Calculated properties

compound & symmetry & case & theory & calculated maximum gap around the Fermi energy [eV] & calculated ε(lowest unoccupied) − ε(highest occupied) [eV] & experiment \\
\hline
Bi₂BaF₁₂ & P1̄ & Cl_F (site 4 of 6), 1 out of 24 & HSE06+D3(BJ) & 5.219 & 3.258 & - \\
SnSSe & I212121 & - & HSE06 & 2.660 & 2.660 & SnSSe (alloy, P-3m1): band gap 1.59 eV (nanostructure, diffuse reflectance) \\